| crystal | space group | case | observed | method | remark | top zone-centre optical mode [cm^-1] |
|---|---|---|---|---|---|---|
| CuAlSTe | Cc | +3% biaxial strain in (001), no Poisson relaxation | - | DFT (r2SCAN) | without LO-TO splitting | 379 |
| BaSrBi2O2Te3 | Cm | - | - | DFT (r2SCAN) | without LO-TO splitting | 511 |
| Rb2GeF4Br2 | I4/mmm | - | - | DFT (r2SCAN) | without LO-TO splitting | 582 |
| ordered Sn0.5Ge0.25Si0.25O2 | Imm2 | - | - | DFT (r2SCAN) | without LO-TO splitting | 858 |
| Al2Ga2P2BiSb | Pmm2 | - | - | PET-OMAD-S (machine-learned potential) | without LO-TO splitting | 389 |
| HfSeTe | P3m1 | biaxially strained by +1% in the (0001) plane | - | optB88-vdW | without LO-TO splitting | 186 |
| ordered LaHg0.75Zn0.25 | P4/mmm | under 8 GPa | - | DFT (r2SCAN) | without LO-TO splitting | 143 |
| ordered K2Si0.5Ge0.5P2 | I222 | uniaxially strained by +1% along [001] | - | DFT (r2SCAN) | without LO-TO splitting | 446 |
| Mg3CdS4 | P-4m2 | - | - | DFT-PBEsol | without LO-TO splitting | 390 |
| w-boron nitride | P63mc | - | BN (hexagonal, AA' stacking, P63/mmc): highest zone-centre phonon = 1366 cm⁻¹ (Raman spectroscopy) | DFT (r2SCAN) | without LO-TO splitting | 1145 |
| NiGaO3 | P63/mmc | +1% biaxial strain in (11-20), no Poisson relaxation | - | DFT-PBEsol | without LO-TO splitting | 702 |
| InHgBi2P2 | Pm | in the unit cell of InHgBi2As2 | - | DFT (r2SCAN) | without LO-TO splitting | 218 |
| V2Nb2CN3 | Amm2 | - | - | DFT-PBEsol | without LO-TO splitting | 657 |
| ordered PbGe0.75Sn0.25 | R3m | - | - | rev-vdW-DF2 | without LO-TO splitting | 211 |
| Sn6S5Se | C2/m | - | - | hybrid DFT (HSE06) | without LO-TO splitting | 213 |
| CuGeSbTe | R3m | strained +3.6% in shear between [0001] and [11-20] | - | DFT (LDA) | without LO-TO splitting | 236 |